First-principles data

At the DFT (PBEsol) level, SnGe$_{3}$Si$_{3}$C in Pm shows a volume of 20 Å³ per atom.
At the hybrid DFT (HSE06) level, Ti$_{6}$CuRhPt$_{4}$ in I4/mmm shows a volume of 15 Å³ per atom.
At the DFT (PBEsol) level, HfTi$_{3}$Ge$_{2}$ in Fmm2 (remark: doubtful: it relaxed to a cell whose proportions differ from the given one's by over 8%) shows a volume of 17 Å³ per atom.
According to DFT (PBEsol), Ta2CN in P3m1 has a volume of 13 Å³ per atom.
At the hybrid DFT (HSE06) level, K$_{2}$Rh$_{2}$Se$_{3}$S in Cm shows a volume of 22 Å³ per atom.
According to DFT (r2SCAN), SrAlInGe$_{2}$O$_{8}$ in P3 has a volume of 16 Å³ per atom.
At the PET-OMat-S (machine-learned potential) level, CuZnBi in F$\bar{4}$3m shows a volume of 21 Å³ per atom.
According to DFT (PBEsol), Pt$_{2}$CuGa in Fmmm has a volume of 14 Å³ per atom.
According to DFT (r2SCAN), YWN3 in Ama2 has a volume of 15 Å³ per atom.
At the DFT (r2SCAN) level, BaSr$_{3}$Cu$_{4}$O$_{6}$ in P1 shows a volume of 19 Å³ per atom.
According to GAM, CsHgBrICl in P2$_{1}$/m has a volume of 47 Å³ per atom.
According to PET-MAD-S 1.6 (machine-learned potential), SrH$_{4}$N$_{2}$ in I4$_{1}$/amd has a volume of 12 Å³ per atom. Experiment gives it a volume of 11.58 Å³/atom (diffraction).